ZrRh (Pnma): theory against experiment

Volume. In the lab it is 19.66 Å³/atom (diffraction). Calculations give 18.34 Å³/atom with PET-OMat-S (machine-learned potential), 18.09 Å³/atom with DFT-r2SCAN, 17.89 Å³/atom with DFT-HSE06, 18.09 Å³/atom with r2SCAN+SOC, 17.65 Å³/atom with DFT-PBEsol, 18.11 Å³/atom with rMS-RPBEl, 17.81 Å³/atom with HSE12s and 17.32 Å³/atom with DFT (LDA).